First-principles data

CoTeO3 in Pnma, (001) surface, 10.5 Å film by PBEsol (remark: not the ground state; doubtful: the result may have an error that comes from the set-up or the analysis) → max. atomic spin moment ms 2.463 μ_B
tetragonal K₂NiO₂ in #139, (110) facet, 8.3 Å thin film by HISS → max. atomic spin moment ms 1.516 μ_B
cubic NpO₂ in #225 by HISS → max. atomic spin moment ms 2.675 μ_B
tetragonal EuZnSbF in #129, (101) facet, 7.7 Å thin film by HSE12 → max. atomic spin moment ms 6.888 μ_B
monoclinic Gd₂Ge₂O₇ in #12, (110) facet, 11.1 Å thin film by HSEsol → max. atomic spin moment ms 6.924 μ_B
monoclinic CoFCl in #11, nanosheet, 1 layer thick by sX-LDA → max. atomic spin moment ms 2.828 μ_B
Cu4O3 in I41/amd by HSE12 → max. atomic spin moment ms 0.758 μ_B; vs observed: ordered moment = 0.46 μB (single crystal, for Cu, single-crystal neutron diffraction)
VSe₅, nanosheet by HSE06 → max. atomic spin moment ms 1.411 μ_B
rhombohedral NiMoF₆ in #148, neutral Mo on the Ni site (Mo_Ni), 32-atom simulation cell by r2SCAN+rVV10 (remark: doubtful: the result may have an error that comes from the set-up or the analysis) → max. atomic spin moment ms 1.909 μ_B
monoclinic UTi₂O₆ in #12, (110) facet, 10.3 Å thin film by PBEsol → max. atomic spin moment ms 1.454 μ_B
KDP-type H₆AsNO₄, C dopant on a N site (C_N), site fraction 1/4 by r²SCAN (remark: doubtful: the cell's symmetry or starting geometry may have kept it from a lower structure) → max. atomic spin moment ms 0.212 μ_B
monoclinic Na₂TlFeO₄ in #10 by optPBE-vdW → max. atomic spin moment ms 3.873 μ_B
trigonal CsRbMgCrH₆ in #156 by LDA+SOC → max. atomic spin moment ms 1.942 μ_B, maximum absolute local orbital moment 0.024 μ_B
Sr2SnO4 in P42/ncm, Mo substituting for Sn, 1 in 4 by EV93 (remark: doubtful: differences from other cells or methods may come from unequal k-meshes, smearings or other settings) → max. atomic spin moment ms 1.624 μ_B
trigonal SrFeO₆I in #149, (112̄0) facet, 5.2 Å thin film by r²SCAN (remark: not the ground state; doubtful: two programs disagree under PBEsol) → max. atomic spin moment ms 2.108 μ_B
triclinic TiAlBrCl₅ in #1 by HSE06 → max. atomic spin moment ms 0.881 μ_B